Calculated properties

| crystal | space group | system | method | remark | result | expt. |
|---|---|---|---|---|---|---|
| monoclinic SrAlSiN₃ | Cc | - | DFT-r2SCAN | - | computed smallest direct gap 3.96 eV | - |
| KIn3Cl4 | P21/m | (110) surface | r2SCAN+rVV10 | - | surface formation energy 0.23 J/m^2 | - |
| wittichenite BiCu₃S₃ | - | - | r2SCAN+rVV10 | - | ΔEf -0.29 eV atom⁻¹ | formation enthalpy -209.9 kJ/mol (298 K, EMF) |
| WS2: monolayer WS2 with 1 O and 2 H added, and 2 W removed, structure 2048aa | - | - | Our DFT code (PBEsol) | - | total energy change from the initial state -0.12 eV | - |
| monoclinic PrCoAs₂ | P2₁/m | - | DFT-r2SCAN | 4f moments left out | magnetization M 0.00 μB/atom | - |
| orthorhombic AlOCl | Pmmn | - | DD-r2SCANH | - | Eg^dir − Eg (DD-r2SCANH) 0.17 eV | - |
| PaC | P4/mmm | (001) surface | r2SCAN+rVV10 | - | vacuum work function 2.38 eV | - |
| tetragonal Nb₄NiP | P4/mcc | - | DFT-r2SCAN | - | mass density 8.18 g/cm3; formation energy with respect to competing phases 100 meV per atom; atomisation energy per atom 6.13 eV atom⁻¹; density of states at the Fermi energy 0.73 per eV per atom | - |
| rhombohedral NbBS | R3̄m | - | DFT-r2SCAN | - | ΔEf -1.04 eV atom⁻¹ | - |
| trigonal HfSnGeO₆ | P312 | Hᵢ defect | r2SCAN, against HSE06's band edges | - | interstitial hydrogen donor depth EC − ED 0.51 eV; acceptor ionization energy ΔEA from the valence band edge 4.90 eV; energy separation between the deepest defect level and the nearest band edge 0.51 eV | - |
| rhombohedral Mg₃MoO₆ | R3 | - | DFT-HSE06 | - | computed band gap Eg 3.85 eV | - |
| Al2H3F3 | P1 | - | DFT-r2SCAN | - | magnetization M 0.00 μB/atom | - |
| orthorhombic BaPtZn | Pnma | - | r2SCAN+rVV10 | - | volume per atom 23.5 Å^3/atom | - |
| AcIr4B4 | P42/n | - | DFT-r2SCAN | - | volume per atom 13.4 Å^3/atom | - |
| 35 nm of Si with 6×10²⁰ cm⁻³ P on 3×10¹⁷ cm⁻³ B, after 0.005 s at 1220 °C | - | - | VASP (r2SCAN) with the Fermi model | - | extent of dopant drive-in 13.8 nm; Rsh 128 Ω/sq; junction abruptness 1.07 nm/decade; N_active at the surface 30.6 10¹⁹ cm⁻³ | - |
| Ag3AsS4 | Pmn21 | - | DD-RSH-CAM with spin-orbit coupling | - | computed band gap Eg 1.96 eV | - |
| GaAs doped to 10^19.65 cm⁻³ with beryllium and grown at 850 °C with the anion chemical potential a fraction 0.5 of the way from the anion-poor to the anion-rich limit | - | - | HSE (33% exact exchange) defect energies in mass action | - | log10 p (cm^-3) 19.65; supersaturation in energy terms -0.189 eV | - |
| tetragonal Zr₃AuO | P4/mmm | - | DFT-r2SCAN | - | magnetization M 0.00 μB/atom | - |
| monoclinic LiZnAlF₆ | P2 | - | DFT-r2SCAN | - | ΔEf -3.27 eV atom⁻¹ | - |
| PtZn | Pm-3m | (211) surface | DFT-r2SCAN | - | vacuum work function 4.78 eV | - |
| Ga2SnS5 | Imm2 | (010) surface | HSE06, with the vacuum from r2SCAN+rVV10 | - | HSE06 ionisation potential (IP) 6.14 eV; electron affinity χ calculated with HSE06 3.72 eV | - |
| monoclinic Rb₄P₂S₆ | C2/m | - | DFT-r2SCAN | - | volume per atom 32.9 Å^3/atom | - |
| Ca incorporated in a layer of Ga₁₄In₂₂N₃₆ 800 nm thick with a dopant density of 4e17 per cm³ | - | - | HSE06 with charge correction, band edges from PBE+U corrected to HSE06 | - | Et − Ev 0.4593 eV | - |
| trigonal MoBS₃ | P3̄m1 | (0001) surface | r2SCAN+D4 | - | valence band maximum below the vacuum level 5.48 eV | - |
| MnP-type FeAs | Pnma | - | DFT-r2SCAN | - | maximum local moment m_max 2.03 μB; magnetization 0.00 T; absolute DOS spin polarization at EF 0.0 %; FM stabilisation energy against the most favourable competing order -148 meV per magnetic atom | ordered moment 0.5 μB (for Fe, taking the order as a simple spiral, at 4 K, by neutron diffraction, on a powder) |
| BaIrP | P213 | (210) surface | DFT-PBE | - | surface formation energy 0.86 J/m^2 | - |
| hexagonal Gd₂O₂S | P3̄m1 | - | DFT-r2SCAN | - | ΔEf -3.42 eV atom⁻¹ | formation enthalpy -1744 kJ/mol (powder, average of compiled experimental values) |
| orthorhombic Ba₃Cd₂Zn₄O₉ | Immm | - | DFT-r2SCAN | - | magnetization M 0.00 μB/atom | - |
| rhombohedral Na₂TeBr₆ | R3̄ | - | rev-vdW-DF2 | - | magnetization M 0.00 μB/atom | - |
| 4H-SiC:Al ([Al] = 10^18.35 cm⁻³, growth temperature 1200 °C, anion share 1) | - | - | HSE06 with charged-cell correction | - | acceptor ionisation energy 0.213 eV | - |
| tetragonal InSnO₃F | P4₂/m | - | DFT-r2SCAN | - | ΔEf -1.90 eV atom⁻¹ | - |
| trigonal W₂MoReC₄ | P3m1 | (101̄0) surface | learned potential, on a structure that it relaxed and DFT didn't | - | ΔE_N* (MLFF energy and relaxation, not DFT-relaxed) -1.13 eV | - |